First-principles data

At the MS1 level, vanadium incorporated on the Ru sublattice in ruthenium diboride [Pmmn, #59] (1 in every 8 substituted) (remark: doubtful: it includes the strain energy of another functional's geometry) shows a substitution energy E_sub of -1.13 eV.

At the r2SCAN-L level, a neutral vacancy on the Ta sublattice (next to 2 Pd and 12 Ta) in Ta3Pd2 [I4/mmm, #139] (supercell of 25 atoms) shows a density of electronic states g(E) within roughly 0.4 eV on either side of the Fermi level of 0.748 states/eV per atom.

According to r2SCAN, a neutral Se-on-Sc antisite (next to 1 Au and 5 Se) in Sc4AuSe3 [P2/c] (32-atom cell) has a density of electronic states g(E) within roughly 0.4 eV on either side of the Fermi level of 0.501 states/eV per atom.

According to PET-MAD-S 1.6+D3(BJ) (machine-learned potential), Li4V4Os4Sn3Pb [P-43m, #215] has a volume per atom of 14.8 A^3/atom.

At the PET-OMat-S (machine-learned potential) level, a neutral As vacancy (next to 4 Ga) in Ga4BAs5 [I-4] (40-atom cell, from the pure elements) shows a defect formation energy of 2.65 eV.

According to MACE-MPA-0 (machine-learned potential), FeCoNi3 [Cm, #8] has a volume per atom of 11.2 A^3/atom.

According to HSE06, Tl3ClBr2 [Immm, #71] has a lattice parameter along the a axis of 4.718 angstrom, a unit cell dimension b of 6.690 angstrom, a c lattice constant of 14.16 angstrom, a mass per unit volume of 6.006 g/cm3, a mean nearest-neighbour (NN) spacing of 3.307 angstrom and a shortest interatomic distance d_min of 3.266 angstrom.

According to r2SCAN+SOC, a neutral vacancy on the Sc sublattice (site 1 of 2) in Sc6Ge2PTe3 [C2/m, #12] (supercell of 36 atoms) has a density of electronic states g(E) within roughly 0.4 eV on either side of the Fermi level of 0.228 states/eV per atom.

At the AM05 level, the (100) surface of RuCo2Ni2 [C2/m] (10.8 Å film) (remark: doubtful: it includes the strain energy of another functional's geometry) shows a surface energy γ of 2.98 J m-2.

According to r2SCAN, a neutral vacancy on the O sublattice (next to 1 Mg and 2 Ti) in SrMg2Ti2O7 [Imm2, #44] (24-atom simulation cell, with respect to the elemental phases) has a defect formation energy of 6.03 eV.

At the PBEsol level, the LaYAgAl(110) surface [F-43m, #216] (7.8 Å thick) (remark: doubtful: the cell's symmetry or starting geometry may have kept it from a lower structure) shows a surface energy γ of 0.98 J m-2.

At the r2SCAN level, the LaNbPO(100) surface [P4/nmm, #129] (12.0 Å thick) shows a work function Φ of 3.42 eV.

At the HISS level, the Ag2InGaTe4(100) surface [I-42m, #121] (12.5 Å thick) shows an ionization potential of 5.27 eV.

According to PBEsol, In substituting for Ge (4-fold site) in Sc2Ni4GaGe3 [P-4m2] (1 in 12) has a density of electronic states g(E) within roughly 0.4 eV on either side of the Fermi level of 0.655 states/eV per atom.

At the PBEsol level, Bi incorporated on the Sn sublattice in SnGeSi3 [R-3m, #166] (1 in every 6 substituted) (remark: doubtful: it relaxed to a cell whose proportions differ from the given one's by over 8%) shows a density of electronic states g(E) within roughly 0.4 eV on either side of the Fermi level of 0.182 states/eV per atom.

According to PBEsol, In incorporated on the Pd sublattice in CaPdAl6 [P4/mmm, #123] (1 in every 4 substituted) has a density of electronic states g(E) within roughly 0.4 eV on either side of the Fermi level of 0.268 states/eV per atom.

According to PBEsol, a neutral vacancy on the Bi sublattice in LaNiBi [F-43m, #216] (24-atom simulation cell, with respect to the elemental phases) has a defect formation energy of 3.47 eV.

At the HSE06 level, N incorporated on the O sublattice (site 6 of 7) in Zn2SeMoO7 [P2_1, #4] (1 in every 28 substituted) shows a computed maximum bandgap in the neighbourhood of the Fermi energy of 2.386 eV, a computed E_gap (HOMO-LUMO) of 2.276 eV, a total spin moment ms of the cell of 1 μB and a largest on-site spin moment of 0.644 μB.

At the PBEsol level, a (001) thin film of NiFe2Se4 (around 10 Å in thickness) shows a work function Φ of 4.93 eV.

According to vdW-DF-C09, HfP2O6Cl2 [P-3m1] (remark: doubtful: it relaxed to a cell whose proportions differ from the given one's by over 8%) has a directionally averaged hole effective mass (harmonic mean) of 3.073 m₀.

According to r2SCAN+rVV10+SOC, orthorhombic platinum silicide has a volume per atom of 14.9 A^3/atom. Experimentally, PtSi (Pnma) has a volume of 14.79 Å³/atom (diffraction).

According to N12, the YSc4Ir5(101) surface [P4/mmm, #123] (9.5 Å thick) (remark: doubtful: it includes the strain energy of another functional's geometry) has a surface energy γ of 2.38 J m-2.

At the rMS-RPBEl level, a neutral vacancy on the Sc sublattice (site 4 of 5) in YSc5InN7 [Cm, #8] (supercell of 28 atoms) (remark: doubtful: the moment doesn't fit the electron count, so bands are partly filled on this k-mesh) shows a computed maximum bandgap in the neighbourhood of the Fermi energy of 1.175 eV and a computed E_gap (HOMO-LUMO) of 0.000 eV.

According to PBEsol+DMFT, TlFeSe2 [C2/m, #12] (remark: not the ground state) has a computed energy gap of 0.00 eV. Experiment gives it a band gap of 0.68 eV (electrical conductivity vs temperature).

At the HSE06 level, the Zr3N(11-20) surface [R-3c, #167] (14.0 Å thick) shows a computed energy gap of 0.00 eV.

At the r2SCAN level, the (001) surface of BaHfS3 [Pnma] (6.9 Å film) (remark: doubtful: the cells may differ in a second way, such as a distortion that only some of them made, so their differences needn't come from the stated change) shows a computed energy gap of 2.19 eV.

According to HSE06, Pb substituting for Al in A15 Mo3Al [Pm-3n] (1 in 8) (remark: doubtful: it includes the strain energy of another functional's geometry) has a substitution energy E_sub of 2.76 eV.

At the BLYP level, the (100) surface of YPdBi2 [P4/nmm] (4.6 Å film) shows a work function Φ of 3.79 eV.

At the HSE06 level, the (11-20) surface of Y2CF2 [P-3m1] (9.1 Å film) shows a surface energy γ of 1.59 J m-2.

According to HSE06, a neutral Cu vacancy (site 6 of 6) in Mg3Cu8In [Cm] (36-atom cell, from the pure elements) (remark: doubtful: it includes the strain energy of another functional's geometry) has a defect formation energy of 0.86 eV.

According to PBEsol+D3, Sn incorporated on the In sublattice in InGa2As3 [P1, #1] (1 in every 6 substituted) (remark: doubtful: it includes the strain energy of another functional's geometry) has a substitution energy E_sub of 0.53 eV.

According to r2SCAN, Hf4ZrTi3O4 [Cm, #8] has a density of electronic states g(E) within roughly 0.4 eV on either side of the Fermi level of 0.307 states/eV per atom and a ΔE_mix vs. P2/m HfTiO and P2/m HfZrO of 12.95 meV/atom.